According to PBEsol, B2 LiMg (110) (thickness t = 19.4 Å) has an average nearest-neighbour interatomic distance of 2.932 Å, a film thickness (nucleus to nucleus) of 17.37 Å and a minimum nearest-neighbour distance of 2.885 Å.

According to PBEsol, Br substituting for S in Li2AgNbS4 (P-42m) (12.5% Br) has a calculated largest spacing between adjacent energy levels near the Fermi level of 1.654 eV and a calculated energy separation between the highest filled and lowest empty states of 0.222 eV.

At the PBEsol level, tetragonal TiZrSrBaO₆ (100) (I4̄, tetragonal) (thickness t = 5.7 Å) shows an average nearest-neighbour interatomic distance of 2.016 Å, a film thickness (nucleus to nucleus) of 4.819 Å and a minimum nearest-neighbour distance of 1.764 Å.

According to r2SCAN, monoclinic ordered Cs₀.₂K₀.₈ (010) (C2/m, monoclinic) (thickness t = 7.4 Å) has a surface energy per unit area of 0.10 J/m^2.

At the LDA level, rhombohedral PbSrF₄ (112̄0) (R3̄m, rhombohedral) (thickness t = 8.4 Å) shows an ionisation energy of 6.71 eV.

According to LDA, the point defect v_Se (q = 0) (site 1 of 3) in trigonal WNbSe₃Te (P3m1, trigonal) (periodic cell with 24 atoms) (remark: doubtful) has a D(E) averaged from about 0.4 eV below to about 0.4 eV above EF of 0.281 states/eV per atom.

According to LDA, the point defect v_Zr (q = 0) in orthorhombic ZrMg₂O₄ (Imma, orthorhombic) (periodic cell with 28 atoms) has a total magnetic moment per cell of 4 μB and a highest spin moment of any atom of 0.633 μB.

At the HSEsol level, Na4Li2MnBrCl7 (P42/mmc) (middle pair) shows a calculated largest spacing between adjacent energy levels near the Fermi level of 5.103 eV, a calculated energy separation between the highest filled and lowest empty states of 5.103 eV, a total magnetic moment per cell of 10 μB and a highest spin moment of any atom of 4.502 μB.

In experiments on GaS (P63/mmc), the volume is 21.57 Å³/atom (diffraction). At the PBE+D3(BJ) level, rhombohedral GaS (R3̄m, rhombohedral) shows a cell volume per atom of 21.5 Å^3/atom.

At the r2SCAN level, the (11-20) surface of TaNbC2 (P-6m2) (4.5 Å film) (remark: doubtful: it includes the strain energy of another functional's geometry) shows a surface energy per unit area of 2.66 J/m^2.

At the LDA level, monoclinic ordered Sn₀.₁Ge₀.₉ (Cm, monoclinic) shows a D(E) averaged from about 0.4 eV below to about 0.4 eV above EF of 0.051 states/eV per atom.

At the MACE-MPA-0 (machine-learned potential) level, monoclinic AlGa₃P₂As₂ (Cm, monoclinic) shows a cell volume per atom of 22.2 Å^3/atom.

At the r2SCAN level, tetragonal ZnAgPt₂ (P4/mmm, tetragonal) shows a D(E) averaged from about 0.2 eV below to about 0.2 eV above EF of 0.317 states/eV per atom and an average Fermi velocity of 9.794 10⁵ m/s.

In the lab, bulk InAgS2 (Pna21) shows a band gap of 1.94 eV (powder, diffuse reflectance). At the PBEsol level, orthorhombic InAgS₂ (110) (thickness t = 10.6 Å) shows a calculated band gap of 0.82 eV.

As measured, Cu2GeSe3 (Cc) has a volume of 21.48 Å³/atom (293 K, diffraction). At the MACE-MPA-0+D3(BJ) (machine-learned potential) level, monoclinic Cu₂GeSe₃ (Cc, monoclinic) shows a cell volume per atom of 21.2 Å^3/atom.

At the PBEsol level, orthorhombic ordered NiSi₀.₅Ge₀.₅ (010) (Pmc2₁, orthorhombic) (thickness t = 5.6 Å) shows an average nearest-neighbour interatomic distance of 2.263 Å, a film thickness (nucleus to nucleus) of 4.159 Å and a minimum nearest-neighbour distance of 2.223 Å.

According to r2SCAN, GaBN2 (P3m1) has a calculated largest spacing between adjacent energy levels near the Fermi level of 3.793 eV and a calculated energy separation between the highest filled and lowest empty states of 3.793 eV.

At the rev-vdW-DF2 level, the (100) surface of LaIrGe3 (I4mm) (4.5 Å film) shows a work function Φ of 4.24 eV.

According to PBEsol, Mg2Ag5 (Immm) has a lattice constant a of 2.996 Å, a b-axis lattice constant of 4.012 Å and a c-axis lattice parameter of 20.28 Å.

At the PBE+D3(BJ) level, monoclinic CuBr₂ (C2/m, monoclinic) shows an average layer spacing d_avg of 5.899 Å.

According to PBE, monoclinic InCu₂LaO₄ (010) (C2/m, monoclinic) (thickness t = 3.6 Å) has an E_vac − E_CBM of 3.28 eV.

According to r2SCAN, monoclinic ordered Zr₀.₅Hf₀.₅Si (010) (P2₁/m, monoclinic) (thickness t = 5.6 Å) has a work function Φ of 3.77 eV.

At the PBE level, the (11-20) surface of Zr2PtNiSn2 (R3m) (8.9 Å film) shows an average nearest-neighbour interatomic distance of 2.612 Å, a film thickness (nucleus to nucleus) of 7.144 Å and a minimum nearest-neighbour distance of 2.497 Å.

At the RPBE level, tetragonal Co₄ScYB₄ (P4/mmm, tetragonal) shows a D(E) averaged from about 0.4 eV below to about 0.4 eV above EF of 0.455 states/eV per atom.

At the SCAN level, the (010) surface of Ge4Si3C (Cm) (3.8 Å film) shows an ionisation energy of 5.14 eV.

According to PBEsol+D3, As substituting for S in SbSI (Pnma) (1 in 8) has a total magnetic moment per cell of 0.992 μB and a highest spin moment of any atom of 0.128 μB.

Experimentally, bulk Al2O3 (θ, C2/m) has a band gap of 7.4 eV. According to HSE06+D3(BJ), θ-Al₂O₃ (100) (thickness t = 11.6 Å) has a calculated band gap of 5.98 eV.

According to LDA, a free-standing 2D crystal of skippenite (Bi₂Se₂Te) (R3̄m, rhombohedral) (1L) has an effective mass of electrons of 0.09 mₑ.

According to SevenNet-0 (machine-learned potential), tetragonal zircon VBiO₄ (110) (thickness t = 5.2 Å) has a surface energy per unit area of 0.40 J/m^2.

At the PBE+D3(BJ) level, the point defect v_Te (q = 0) (site 1 of 3) in monoclinic NbSeTe (Cm, monoclinic) (periodic cell with 27 atoms) shows a mean radial shift ⟨Δr⟩ of the defect's first neighbours (negative if inward) of 0.085 Å and a maximum change in position of a host atom of 0.161 Å.

According to PBEsol, ilmenite SnCdO₃ (remark: doubtful) has a static εr of 12.5.

According to PBEsol, the point defect Al_Sn (site 2 of 2) in rhombohedral Sn₂CdMgO₆ (R3, rhombohedral) (Al doping level: 12.5%) has a total magnetic moment per cell of 1 μB and a highest spin moment of any atom of 0.088 μB.